Simulation summary

Within MACE-MPA-0 (machine-learned potential), cubic PbCsF₃ ((001)-plane biaxial strain: +0.75%) is found to have an atomic volume of 23.9 Å³ per atom. When unstrained PbCsF3 (Pm-3m) is measured, the volume is 21.77 Å³/atom (diffraction).
Within DFT (PBEsol), LaB₂C₂ (P4/mbm) is found to have an atomic volume of 11.3 Å³ per atom. Measurements on it find a volume of 11.55 Å³/atom (diffraction).
ordered AgCl₀.₅Br₀.₅ (Fd3̄m) was studied in PET-MAD-S 1.6 (machine-learned potential), where its atomic volume equals 22.8 Å³ per atom.
Within r2SCAN meta-GGA, hexagonal Gd₂O₃ (P3̄m1) ((0001)-plane biaxial strain: +2%) is found to have an atomic volume of 14.4 Å³ per atom. Measurements on unstrained Gd2O3 (Ia-3) find a volume of 15.70 Å³/atom (diffraction).
Within rVV10, SnWS2Se2 (P3m1) is found to have an atomic volume of 22.6 Å³ per atom.
Within MACE-MPA-0 (machine-learned potential), AgCu₂La₂ (P4/mbm) is found to have an atomic volume of 23.8 Å³ per atom.
Within r²SCAN+D3(BJ)-ATM, NaGe₂N₃ (Cmc2₁) is found to have an atomic volume of 12.1 Å³ per atom.
Sn₂GeTe₃ (P3̄m1) was studied in DFT (PBE), where its atomic volume equals 30.7 Å³ per atom.
Si₂CN₄ (Aea2) ((001)-plane biaxial strain: +1%) was studied in DFT (PBE), where its atomic volume equals 13.7 Å³ per atom.
IrPt2NiSi2 (R-3m) was studied in DFT-LDA, where its atomic volume equals 14.5 Å³ per atom.
Within DFT-LDA, Cd₃SnBr₈ (P6̄m2) is found to have an atomic volume of 30.1 Å³ per atom.
Within PET-OMat-S (machine-learned potential), VTiO₄ (Cmmm) (uniaxial [001] strain of +1.5%) is found to have an atomic volume of 10.5 Å³ per atom.
Within PBEsol+D3(BJ), Al₄P₃N (Amm2) is found to have an atomic volume of 17.2 Å³ per atom.
Within PBE+D3(BJ), ordered AlSe₀.₅S₀.₅ (P3m1) ((0001)-plane biaxial strain: +3%) is found to have an atomic volume of 23.9 Å³ per atom.
Mg₆SeTe₅ (Cmmm) was studied in r2SCAN meta-GGA, where its atomic volume equals 25.4 Å³ per atom.
Within PBE+D3(BJ), ordered Ba₀.₅Sr₀.₅F₂ (P4/mmm) ((100)-plane biaxial strain: -1%) is found to have an atomic volume of 18.4 Å³ per atom.